First-principles data

Co5KS8 [C2/m, No. 12] | r2SCAN meta-GGA | minimum cobalt–sulfur bond distance d_min 2.19 Å | minimum potassium–sulfur bond distance d_min 3.18 Å
LiGdCl4 [I41/a], 155Gd Mössbauer spectrum | r2SCAN meta-GGA | Gd IS (vs. SmPd3 source) 0.62 mm/s | Mössbauer quadrupole coupling of gadolinium -0.25 mm/s | gadolinium electric field gradient (V_zz) -0.56 ×10²¹ V/m² | Gd quadrupolar asymmetry parameter η_Q 0.00
NiTlKF6 [P-31c, No. 163] | r2SCAN+U | energy offset ΔE to the next same-spin valence band 0.00 eV | depth of the opposite-spin valence-band top below the VBM 0.12 eV
SnSeS [Pmn21, No. 31] | HSE06 hybrid DFT | theoretical E_gap 1.37 eV; vs experiment: SnSeS (alloy, P-3m1): band gap 1.59 eV (nanostructure, diffuse reflectance)